Computed values

Li₄Cl₃F in Pm3̄m
functional: PBEsol
mass per unit volume: 2.186 g/cm^3
⟨d_NN⟩: 2.441 Å
lattice constant a: 4.882 Å
mean bond length at the Cl site for 6-fold coordination: 2.441 Å
mean bond length at the F site for 6-fold coordination: 2.441 Å

NaCl-type TiB
functional: PET-OMAD-S (machine-learned potential)
remark: without LO-TO splitting
highest optical phonon frequency at Γ: 545 cm^-1

Ta₂AsP in Pc
functional: PBEsol
incompressibility: 205 GPa

TiRhNiAl in P4mm
functional: PBE
electronic density of states near the Fermi level (within about 0.2 eV): 0.877 states/eV per atom
average Fermi velocity: 2.916 10⁵ m/s

B1 TlCl
functional: LDA
V/N: 30 Å³ per atom
experimental value: TlCl (Pm-3m): volume 29.68 Å³/atom (diffraction)

D022 TiAl₃ in I4/mmm, (001) biaxial strain, ε = -0.75%
functional: PBEsol
out-of-plane strain ε_⊥ for the (001) orientation: 0.288 %

2H-SiC in P6₃mc, (101̄0) biaxial strain, ε = +1%
functional: PBE
E_strain: 2.963 meV atom⁻¹
average in-plane normal stress (+ tensile, − compressive): 5.209 GPa

NiAs-type NiTe
functional: r2SCAN
elastic tensor component C13: 71.41 GPa
elastic tensor component C33: 152.5 GPa
elastic tensor component C44: 27.02 GPa
Drude plasma energy ħω_p averaged over directions: 5.784 eV
ω_p (basal plane): 5.312 eV
intraband plasma energy for polarisation parallel to the c axis: 6.627 eV